First-principles data

Q: What does r2SCAN+rVV10 give for VPb15S48 (space group No. 1)?
A: The heat of formation is -0.26 eV atom⁻¹.

Q: What does HSE give for BiCrO3 (space group Pnma)?
A: The net magnetic moment μ is 0.00 μB per atom.
In experiments on BiCrO3 (C2/c), the saturation moment per atom is 0.01 μB (in a saturating field, approximate weak net moment of antiferromagnet, below 120 K).

Task: estimate the HSE result for Zn2GeSiAs4 (space group I-4).
Answer: net magnetic moment μ 0.00 μB per atom

Q: What does GGA-PBEsol give for the (210) surface of V5Si4 (space group No. 92)?
A: The electron work function is 4.48 eV.

Task: estimate the vdW-DF3-opt2 result for Y2Cl3 (space group C2/m).
Answer: heat of formation -2.09 eV atom⁻¹

Task: estimate the HSE result for CdAg2GeTe2S2 (space group No. 5).
Answer: net magnetic moment μ 0.00 μB per atom

Q: What does r2SCAN+rVV10 give for Ta2CaO6 (space group No. 162)?
A: The calculated energy band gap is 4.73 eV.
Measurements on Ta2CaO6 (phase not stated) find a band gap of 4.0 eV.

Q: What does r2SCAN+rVV10 give for the (100) surface of Cu2HgSiTe2Se2 (space group C2)?
A: The electron affinity at the semilocal level is 4.33 eV and the ionisation energy I at the semilocal level is 4.56 eV.

Q: What does r2SCAN+rVV10 give for Y2CaO2 (space group No. 139)?
A: The net magnetic moment μ is 0.00 μB per atom.

Task: estimate the r2SCAN+rVV10 result for BiCaO2Cl (space group No. 11).
Answer: ρ 5.42 g/cm^3, signed distance to the hull of all other phases (positive above) -56 meV atom⁻¹ and cohesive energy per atom 4.62 eV atom⁻¹

Task: estimate the r²SCAN result for the (001) surface of Mg2RhAg (space group P4/mmm).
Answer: Ead of O using r²SCAN -0.951 eV

Task: estimate the r²SCAN result for Sc4GeS2 (space group Cmcm).
Answer: ρ 3.87 g/cm^3, signed distance to the hull of all other phases (positive above) 27 meV atom⁻¹, cohesive energy per atom 5.24 eV atom⁻¹ and DOS at the Fermi level 0.65 per eV per atom

Task: estimate the HSE06+D3 result for Ga4CdP4S (space group No. 8).
Answer: net magnetic moment μ 0.00 μB per atom

Task: estimate the r2SCAN+rVV10 result for spinel Sc2CdS4.
Answer: heat of formation -1.83 eV atom⁻¹

Task: estimate the DD-RSH-CAM, as a correction to r2SCAN+rVV10 result for the (001) surface of Ga5CuSe8 (space group No. 111).
Answer: depth of the valence band maximum below the vacuum level from DD-RSH-CAM 5.96 eV and DD-RSH-CAM electron affinity 4.04 eV

Q: What does r2SCAN+rVV10 give for the (110) surface of TiGa2ZnN4 (space group No. 121) (remark: from the mean of two faces 1.8 eV apart)?
A: The electron affinity at the semilocal level is 2.57 eV and the ionisation energy I at the semilocal level is 5.58 eV.

Q: What does r²SCAN give for the (101) surface of Ni2LaGeSb (space group No. 129) (spin polarization neglected)?
A: The surface energy per unit area is 1.20 J/m2.

Q: What does GW (G0W0@r2SCAN) give for Ga2GeSe (space group No. 122) (start: r²SCAN)?
A: The calculated energy band gap is 1.33 eV.

Q: What does r²SCAN give for Zr8N7 (space group No. 123) (spin polarization neglected)?
A: The ρ is 7.11 g/cm^3, the cohesive energy per atom is 7.09 eV atom⁻¹ and the DOS at the Fermi level is 0.333 per eV per atom.

Task: estimate the r²SCAN result for Ba2TbSbO6 (space group Fm-3m).
Answer: volume 15.1 Å³/atom
As measured, it has a volume of 15.09 Å³/atom (diffraction).

Q: What does HSE give for Sn5Ni3Li4O16 (space group No. 1)?
A: The volume is 10.8 Å³/atom.

Q: What does r2SCAN+rVV10 give for rhombohedral Hg?
A: The net magnetic moment μ is 0.00 μB per atom.

Task: estimate the r²SCAN result for Mn5PdS8 (space group F-43m).
Answer: bulk modulus 77 GPa

Task: estimate the r2SCAN+rVV10 result for PtSi3P2 (space group P1).
Answer: net magnetic moment μ 0.00 μB per atom